Computed values

crystal & space group & system & functional & remark & result & measured \\
\hline
trigonal CuCo2(11-20) surface & P-3m1 & film thickness 6.2 Å & PBEsol & - & average DOS within approximately ±0.2 eV of the Fermi level 0.960 states/eV per atom; spin polarisation near the Fermi level -65.60 %; max. atomic spin moment m_s 1.816 Bohr magnetons & - \\
tetragonal WGeSi(100) surface & I4mm & film thickness 8.2 Å & PET-OMat-S (machine-learned potential) & - & surface energy per unit area 2.17 J/m2 & - \\
monoclinic MoWS3Se & Cm & Sb substitutional on S (site 5 of 6), 8.33% Sb-doped & PBE+D3(BJ) & - & a-axis lattice constant 25.57 Å; b-axis length 3.191 Å; unit-cell parameter c 5.534 Å; average bond length at the dopant site (3 nearest neighbors) 2.760 Å; relative change in volume per atom 2.453 % & - \\
tetragonal ordered Sn0.5Ge0.5O2(100) surface & P-421m & film thickness 4.6 Å & PET-OMAD-S (machine-learned potential) & - & surface energy per unit area 0.90 J/m2 & - \\
Ga2AlAs3 & Imm2 & (010) surface, 18.3 Å film & r2SCAN+D3(BJ) & doubtful: it includes the strain energy of another functional's geometry & surface energy per unit area 0.84 J/m2 & - \\
rhombohedral CrF3 (chromium trifluoride) & R-3c & - & HSE06 & - & calculated E_g 4.56 eV & - \\
cubic zinc telluride & - & - & PBEsol & - & a-axis lattice constant 6.057 Å; calculated density 5.767 g/cc; nearest-neighbor distance averaged over all atoms 2.623 Å; mean separation ⟨d⟩ between zinc and its 4 closest neighbors 2.623 Å & a = 6.101 Å (powder, X-ray diffraction), density 5.64 g/cm³ (zincblende) \\
trigonal MoWSeTe3 & P3m1 & neutral Mo-on-Te antisite defect (site 1 of 3), 24-atom supercell, referenced to the pure elements & rev-vdW-DF2 & - & formation energy E_f 3.93 eV & - \\
trigonal Sn2HfS4Se2 & P3m1 & neutral Se-on-Sn antisite defect (next to 3 S and 3 Se), 36-atom supercell, referenced to the pure elements & PBE & doubtful: it includes the strain energy of another functional's geometry & formation energy E_f 1.42 eV & - \\
monoclinic SiO2 (silicon dioxide) & C2 & Ag substitutional on Si (site 2 of 3), sublattice concentration 1/8 & PBEsol & - & net μ_spin per cell 1 Bohr magnetons; max. atomic spin moment m_s 0.164 Bohr magnetons & - \\
orthorhombic TiP2S6 & Fdd2 & neutral Ti interstitial, 36-atom supercell, referenced to the pure elements & PBE & doubtful: it includes the strain energy of another functional's geometry & formation energy E_f -0.64 eV & - \\
hexagonal CrSr3N3(0001) surface & P63/m & film thickness 13.0 Å & r2SCAN & doubtful: a reported test of magnetic order or of stability may not show what is said of it & average DOS within approximately ±0.2 eV of the Fermi level 0.194 states/eV per atom & - \\
rhombohedral GaS (gallium(II) sulfide) & R3m & 2D form, 2-layer-thick film & HSE06@PBE & - & valence band maximum below the vacuum level 6.44 eV & GaS (P63/mmc): ionisation energy 6.5 eV (ultraviolet photoemission in ultrahigh vacuum) \\
trigonal ordered SnBr0.5I1.5 & P3m1 & neutral I-on-Br antisite defect, 24-atom supercell, referenced to the pure elements & optB88-vdW & doubtful: it includes the strain energy of another functional's geometry & formation energy E_f 0.35 eV & - \\
hexagonal ordered Hf0.25Zr0.75(0001) surface & P63/mmc & film thickness 10.2 Å & PBEsol & - & nearest-neighbor distance averaged over all atoms 3.006 Å; slab thickness d between the centres of the outermost atoms 7.436 Å; minimum interatomic distance 3.004 Å & - \\
tetragonal ordered Sn0.25Si0.75 & I-42d & - & GFN1-xTB (tight binding) & doubtful: the cell and its end members may not have kept one structure & alloy formation energy referenced to the I41/amd phases of tin and silicon -25.36 meV atom⁻¹ & - \\
orthorhombic ordered WGe0.25Si1.75 & Amm2 & neutral vacant Si site (site 1 of 5), 24-atom supercell, referenced to the pure elements & r2SCAN & doubtful: it includes the strain energy of another functional's geometry & formation energy E_f 2.59 eV & - \\
monoclinic PtSn2S3Se3 & Cm & 2D form, 2-layer-thick film & rVV10 & doubtful & valence band maximum below the vacuum level 5.79 eV & - \\
orthorhombic W3VTa2(010) surface & Cmmm & film thickness 6.8 Å & PBEsol & - & nearest-neighbor distance averaged over all atoms 2.682 Å; slab thickness d between the centres of the outermost atoms 4.636 Å; minimum interatomic distance 2.613 Å & - \\
beta-Si3N4 & P63/m & neutral Si vacancy, 28-atom cell & PBEsol & - & mean outward NN displacement Δr around the defect 0.108 Å; greatest distance moved by any host atom 0.155 Å & - \\
orthorhombic ordered ZnTe0.5Se0.5 & Pmc21 & - & PBEsol & - & CBM effective mass 0.09 m₀ & - \\
trigonal Ge2SbGaTe5 & P3m1 & neutral Ge-on-Sb antisite defect, 36-atom supercell, referenced to the pure elements & r2SCAN & doubtful: it includes the strain energy of another functional's geometry & formation energy E_f 0.21 eV & - \\
tetragonal Cu2Cd & I41/amd & - & r2SCAN & doubtful & unit-cell parameter c 6.992 Å & - \\
3R-gallium(II) selenide & - & 2D form, 4-layer-thick film & r2SCAN+D3(BJ) & doubtful & E_vac − E_CBM 3.93 eV & GaSe (phase not stated): electron affinity 3.35 eV \\